Calculated properties

Formula	Symmetry	expt.	Theory	Cell volume per atom [Å³ per atom]
SrRu₂As₂	I4/mmm	-	PBE	20
Sc₂ZrTi₂N₅	C2/m	-	r²SCAN	11
pyrite-type copper diselenide	-	CuSe2 (Pnnm): volume 19.43 Å³/atom (diffraction)	r²SCAN	19
Mg2ScSbO6	R3	-	r²SCAN	11
KNiIn₄	P4/nbm	-	r²SCAN	28
Rb₄ThO₄	P4̄2₁c	-	r²SCAN	24
ordered Rb₁.₅Na₀.₅WO₄	P3̄m1	-	r²SCAN	18
BaCu₄Al	Cmmm	-	r²SCAN	18
Y3Rh2Cu2Zn4	Immm	-	r²SCAN	18
RbSnI2Cl	Pnma	-	HSE06	41
PtBe	Pm-3m	-	PBE	12
DyCuSi	P6₃/mmc	volume 18.40 Å³/atom (diffraction)	r²SCAN	18
KAuGe	P6₃/mmc	-	PBE	30
Ti₂MoBi	I4/mmm	-	r²SCAN	21
cesium azide	Pnma	-	r2SCAN+rVV10	23
NiAuSb₂	Pnnm	-	r²SCAN	21
Ac₂OsSiAs	P4/nmm	-	r²SCAN	28
YbPtSi	Pnma	-	r²SCAN	18
Y2ScNi2	R-3	-	BEEF-vdW	21
barium diuranate	I4/mmm	-	r2SCAN+rVV10	14
Li₂ZnHfO₄	P2/c	-	r²SCAN	10
LaYNi₃	R3̄m	-	PBE	21
In4TiGe3O14	R-3m	-	r²SCAN	11
PbCdI₄	C2/m	-	r2SCAN+rVV10	39
Al2GeSe4	P1	-	r2SCAN+rVV10	26
Na₃ErCl₆	P3̄1c	Na3ErCl6 (P21/c): volume 25.21 Å³/atom (diffraction)	r2SCAN+rVV10	25
LuCuGa3	P4/nmm	-	r²SCAN	17
ThGe	Fm3̄m	volume 27.45 Å³/atom (diffraction)	r2SCAN+rVV10	28
YCCl	C2/m	-	r2SCAN+rVV10	20
Ti₃Rh₉Pt₆H₂	C222	-	r²SCAN	13
ZrPtAu	Pnma	-	PBEsol	18
Rb₃BrCl₂	P4/mmm	-	r2SCAN+rVV10	31